At the Boltzmann equation in PET-MAD, on a structure that the potential relaxed and DFT didn't level, NaNi₃CoO₈ [P3̄m1, no. 164] (temperature: 300) shows a relative coherence contribution to the lattice thermal conductivity at 300 K (BTE, machine-learned potential) of 6 %, a 4-phonon scattering normalised by total scattering for heat-transporting modes at 300 K (phonon Boltzmann equation, MLFF) of 5 %, a Λ50 at 300 K (phonon BTE, MLIP) of 30.1 nm, an a-axis lattice thermal conductivity at 300 K (BTE, machine-learned potential) of 42.26 W/(m K), a lattice thermal conductivity κb at 300 K from BTE calculations with an ML potential of 42.26 W/(m K) and a lattice thermal conductivity along the c axis at 300 K (BTE, MLIP) of 1.05 W/(m K).
As measured, MnWO4 (P2/c) has a formation enthalpy of -315.52 kcal/mol (298 K, derived using literature thermochemical data, hydrogen reduction equilibrium). At the DFT (PBE) level, hübnerite (MnWO₄) shows an E_f of -1.96 eV atom⁻¹.
At the r2SCAN meta-GGA level, Ca₃La₂Sb₃As [P6₃/mcm, no. 193] shows a ρ of 4.85 g/cm^3, an energy relative to competing phases of 132 meV/atom, a cohesive energy (E_coh) of 4.04 eV atom⁻¹ and an electronic DOS g(EF) of 0.01 per eV per atom.
Experimentally, LaFeO3 (Pnma) has a formation enthalpy of -1374 kJ/mol (298 K). According to r2SCAN+U, rhombohedral LaFeO₃ has an E_f of -2.84 eV atom⁻¹.
According to r2SCAN+rVV10, Cs₂TlScF₆ [Fm3̄m, no. 225] has a magnetic moment of 0.00 μB/atom.
According to r2SCAN+rVV10, GdI₃ [R3̄, no. 148] has a volume of 43.0 Å³/atom.
According to r2SCAN meta-GGA, SrNiPd₄As₃ [Cmcm, no. 63] has a magnetic moment of 0.00 μB/atom.
According to r2SCAN meta-GGA, BaPtGe₂As [I4mm, no. 107] has a magnetic moment of 0.00 μB/atom.
According to DFT (PBE), MnBO₃ [Pnma, no. 62] has a site magnetic moment (max.) of 3.34 μB, a magnetisation μ0M of 0.99 T, an abs((N_↑ − N_↓)/(N_↑ + N_↓)) at EF of 100 % and a FM stabilisation energy against the most favourable competing order of 7 meV per magnetic atom.
According to r2SCAN+rVV10, Rb₂TiF₆ [P3̄m1, no. 164] has a magnetic moment of 0.00 μB/atom.
At the HSE06 hybrid DFT level, TlSi₂BTe₆ [P1, no. 1] shows a calculated smallest valence-to-conduction band separation at the same k-point of 2.10 eV.
According to r2SCAN+rVV10, Ag₂SrI₄ [R3m, no. 160] has an E_f of -0.94 eV atom⁻¹.
As measured, SmVO4 (I41/amd) has a bulk modulus of 129 GPa (powder, high-pressure X-ray diffraction in methanol-ethanol-water). According to a learned potential, Reuss's bound at 300 K, on a structure that the potential relaxed and DFT didn't, SmVO4 [I41/amd] has a Reuss bulk modulus at 300 K from a machine-learning interatomic potential of 126.9 GPa.
According to r2SCAN meta-GGA, Li₄ZnIrO₆ [C2, no. 5] has an energy relative to competing phases of 19 meV/atom.
According to r2SCAN+rVV10, KGeTaS5 [P-1] has a ρ of 3.90 g/cm^3, an energy relative to competing phases of -10 meV/atom and a cohesive energy (E_coh) of 4.58 eV atom⁻¹.
According to r2SCAN+rVV10, NiB₂O₄ [C2/c, no. 15] has a volume of 7.6 Å³/atom.